Simulation summary

We ran PBE on Pb2TiSnO6 (Pmm2) and found that its theoretical lowest direct band-gap energy E_dir is 2.197 eV.
When BaHg2SnSe4 (I222) is calculated with HSE06@PBE (remark: doubtful: the step to a band edge, which was taken from another method's bands, may not hold here), the theoretical lowest direct band-gap energy E_dir is 0.521 eV.
We ran HSE06 on In3GaSbP3 (R3m) (-0.5% biaxial strain in the (0001) plane) and found that its theoretical lowest direct band-gap energy E_dir is 0.856 eV.
When KCaCO3F (P-6m2) is calculated with GLLB-SC, the theoretical lowest direct band-gap energy E_dir is 8.750 eV.
We ran HSE06@PBE on W3MoS2Se6 (Pm) (+1.5% uniaxial strain along [010]) and found that its theoretical lowest direct band-gap energy E_dir is 1.667 eV.
When Ge3Si3N8 (Imm2) is calculated with r²SCAN+rVV10, the theoretical lowest direct band-gap energy E_dir is 2.639 eV.
In experiments on MgSe (zinc blende, F-43m), the band gap is 4.05 eV (300 K). We ran PBE on rock salt magnesium selenide (Fm-3m) and found that its theoretical lowest direct band-gap energy E_dir is 2.402 eV.
We ran HSE06 on CdHg3S3Se (Amm2) and found that its theoretical lowest direct band-gap energy E_dir is 0.506 eV.
When Al2PSb (R3m) (-0.5% biaxial strain in the (0001) plane) is calculated with HSE06, the theoretical lowest direct band-gap energy E_dir is 1.104 eV.
We ran PBE on CsO (caesium peroxide) (Immm) (at 1 GPa) and found that its theoretical lowest direct band-gap energy E_dir is 1.823 eV.
As measured, CsCuCl3 (hexagonal, P6122) has an optical gap of 2.2 eV (film, 298 K, direct, UV-Vis Tauc plot). When CsCuCl3 (caesium copper trichloride) (C222_1) (+0.5% biaxial strain in the (001) plane) is calculated with BLYP+D3, the theoretical lowest direct band-gap energy E_dir is 0.305 eV.
In experiments on SrCl2 (Fm-3m), the band gap is 7.5 eV (Cl K and L2). When SrCl2 (strontium dichloride) (P4_2/mnm) is calculated with HSE06@PBE, the theoretical lowest direct band-gap energy E_dir is 6.556 eV.
When unstrained Ba2YNbO6 (Fm-3m) is measured, the band gap is 3.8 eV (powder, diffuse reflectance). When Ba2YNbO6 (barium yttrium niobate) (Fm-3m) (+1.5% uniaxial strain along [111]) is calculated with mBJ, the theoretical lowest direct band-gap energy E_dir is 3.778 eV.
In the lab, TiZrO4 (alloy, Pbcn) at ambient pressure shows a band gap of 3.65 eV (diffuse reflectance at room temperature). We ran PW91 on TiZrO4 (Cmmm) (at 5 GPa) and found that its theoretical lowest direct band-gap energy E_dir is 2.358 eV.
When HgZn3S4 (Pm) (+1% biaxial strain in the (010) plane) is calculated with HSE06@PBE, the theoretical lowest direct band-gap energy E_dir is 2.062 eV.
Experiment gives unstrained LiBr (rock salt, Fm-3m) a band gap of 7.6 eV (mostly low-temperature values). When wurtzite lithium bromide (-4.5% uniaxial strain along [1-100], other dimensions held) is calculated with GW (G0W0 from PBE), the theoretical lowest direct band-gap energy E_dir is 7.427 eV.